Computed values

compound	space group	case	measured	method	mean atomic volume [Å³ per atom]
Zn2SeS	P3m1	+1% uniaxial strain along [11-20]	-	Stillinger-Weber (force field)	21
Sc2Ti2O7 (scandium titanium oxide)	C2/m, monoclinic	-	-	rigid-ion Morse (force field)	13
beta-Sn	I41/amd, tetragonal	+1% biaxial strain in the (110) plane	unstrained Sn (I41/amd): volume 27.06 Å³/atom (298 K, diffraction)	GFN1-xTB (tight binding)	22
AsCoNiP	Pmm2, orthorhombic	at 16 GPa	-	DFT (r2SCAN)	12
NiAuAl	I-4m2	-	-	MACE-MPA-0 (machine-learned potential)	17
K2ZrO3	Pnma	-	volume 18.20 Å³/atom (diffraction)	DFT (r2SCAN)	18
Be4Se3S	P-43m	-2% biaxial strain in the (111) plane	-	DFT (PBE)	16
NbPtSe2Te2	P3m1, trigonal	-	-	PBE+D3(BJ)	23
HfZrNi2Sn2	R3m	-1% uniaxial strain along [0001]	-	PET-MAD-S 1.6+D3(BJ) (machine-learned potential)	18
HfO6SnSrTi	Pmm2, orthorhombic	-	-	SevenNet-l3i5 (machine-learned potential)	14
As3In7PSb3	Imm2, orthorhombic	-2% biaxial strain in the (001) plane	-	PET-OMAD-S (machine-learned potential)	30
Al2As3Ga4P3	P1, triclinic	-	-	r²SCAN+D3(BJ)-ATM	21
MgZn2N2 (magnesium zinc nitride)	P-3m1, trigonal	-	-	DFT (PBE)	11
half-Heusler AuScSn	-	-1.5% uniaxial strain along [001]	unstrained AuScSn (F-43m): volume 22.04 Å³/atom (diffraction)	DFT (PBEsol)	22
M'-O4TaY	P2/c, monoclinic	-	volume 12.22 Å³/atom (diffraction)	BLYP	13
IrSi (iridium silicide)	Pm-3m, cubic	-	IrSi (Pnma): volume 13.99 Å³/atom (diffraction)	DFT (LDA)	13
BaAl2SnO6 (barium aluminum tin oxide)	R32, rhombohedral	-	-	DFT (PBE)	11
NaCl-type AsY	-	-	volume 24.21 Å³/atom (diffraction)	SevenNet-0 (machine-learned potential)	25
PbFe2TiO6 (lead iron titanium oxide)	R3, rhombohedral	-	-	PET-OMat-S (machine-learned potential)	12
rhombohedral Ni3S2	-	-	volume 13.50 Å³/atom (diffraction)	PET-OMAD-S (machine-learned potential)	13
γ-Ca2O4Si	Pnma, orthorhombic	-1.5% biaxial strain in the (001) plane	unstrained Ca2O4Si (Pnma): volume 14.02 Å³/atom (diffraction)	CHGNet 0.3.0 (machine-learned potential)	14
SnGe13	Cm	-	-	DFT (LDA)	23
Al-Cu compound Al2Cu	P4/mmm, tetragonal	-	Al2Cu (I4/mcm): volume 14.96 Å³/atom (diffraction)	revPBE	17
HfWO5 (hafnium tungsten oxide)	Pm, monoclinic	-	-	DFT (PBE)	14
Zr2TiVSi4 (zirconium titanium vanadium silicide)	Pmm2, orthorhombic	-	-	PET-OMat-S (machine-learned potential)	16
Na-La-Ag-Zn compound NaLaAg2Zn2	Cm, monoclinic	-	-	PET-MAD-S 1.6 (machine-learned potential)	22
AsB3Ga2N4	Imm2, orthorhombic	-	-	DFT (r2SCAN)	9
Nb-Mo-Co compound NbMoCo6	P-6m2, hexagonal	-3.6% uniaxial strain along [11-20]	-	DFT (PBE)	12
Ag-Al compound AgAl	P-6m2, hexagonal	+0.8% biaxial strain in the (0001) plane	unstrained AgAl (R-3m): volume 17.18 Å³/atom (diffraction)	r²SCAN+D3(BJ)	16
Sr3HfTiO7 (strontium hafnium titanium oxide)	I4mm, tetragonal	-1.2% biaxial strain in the (001) plane	-	SevenNet-l3i5+D3(BJ) (machine-learned potential)	14
Hg2Mg2SeTe3	Pmm2, orthorhombic	-	-	SevenNet-0 (machine-learned potential)	34
GaAl7P8 (gallium aluminum phosphide)	Pm, monoclinic	+2% uniaxial strain along [010]	-	PET-MAD-S 1.6 (machine-learned potential)	21